First-principles data

formula & space group & system & observed & theory & remark & result \\
\hline
LaNi2PN & Cmcm & - & - & PBEsol & - & density of electronic states g(E) within roughly 0.2 eV on either side of the Fermi level 0.666 states/eV per atom \\
Ga$_{3}$NAs$_{2}$ & #156 & - & - & MS-PBEl & - & V/N 19.2 A^3/atom \\
ordered Cd$_{0.25}$Zn$_{0.75}$Se & #160 & -1.2% biaxial strain in the (11-20) plane & - & HSE06 & without LO-TO splitting & highest optical phonon frequency at Γ 240 cm⁻¹ \\
ordered Ge$_{0.5}$Si$_{5.5}$C & #160 & -1.6% uniaxial strain along [0001] & - & HSE06 & - & density of electronic states g(E) within roughly 0.4 eV on either side of the Fermi level 0.033 states/eV per atom; strain energy 3.460 meV per atom; uniaxial stress (tension positive) -3.994 GPa \\
2H-Si$_{0.5}$Ge$_{0.5}$ & - & +1.2% shear strain between [11-20] and [0001] & - & HSE06 & - & minimum optical phonon frequency ω$_{min}$ at the Γ point (imaginary modes negative) 77.04 cm⁻¹ \\
PSF$_{3}$ & #31 & at 1 GPa & - & rVV10 & - & minimum optical phonon frequency ω$_{min}$ at the Γ point (imaginary modes negative) 47.96 cm⁻¹ \\
Pd$_{2}$B & #58 & - & - & PBEsol & - & density of electronic states g(E) within roughly 0.4 eV on either side of the Fermi level 0.267 states/eV per atom \\
MoTi3Si4 & Pmm2 & - & - & PBEsol & - & V/N 14.5 A^3/atom \\
Sc$_{2}$Cd$_{2}$O$_{5}$ & #160 & - & - & MACE-MPA-0 (machine-learned potential) & - & bulk modulus 124 GPa \\
V$_{2}$CuTe$_{4}$ & #12 & - & - & MACE-MPA-0 (machine-learned potential) & - & minimum optical phonon frequency ω$_{min}$ at the Γ point (imaginary modes negative) 47.57 cm⁻¹ \\
MgAg3 & P63/mmc & - & - & TASK & - & density of electronic states g(E) within roughly 0.2 eV on either side of the Fermi level 0.226 states/eV per atom \\
A15 Nb$_{3}$Si & #223 & +1% biaxial strain in the (001) plane & unstrained Nb3Si (Pm-3m): volume = 18.79 Å³/atom (diffraction) & mBEEF & - & V/N 16.4 A^3/atom \\
Ti$_{6}$O & #162 & +3.6% uniaxial strain along [0001], other dimensions held & - & HSE06 & - & calculated E$_{gap}$ 0.00 eV \\
SnSc$_{2}$P & #63 & on the lattice of Sc2GaP & - & HISS & - & calculated E$_{gap}$ 0.00 eV \\
AgAuHf & #107 & - & - & PET-OMat-S (machine-learned potential) & - & E$_{form}$ -0.34 eV atom⁻¹ \\
HfP$_{2}$ & #191 & - & - & PBEsol & - & E$_{form}$ -0.31 eV atom⁻¹ \\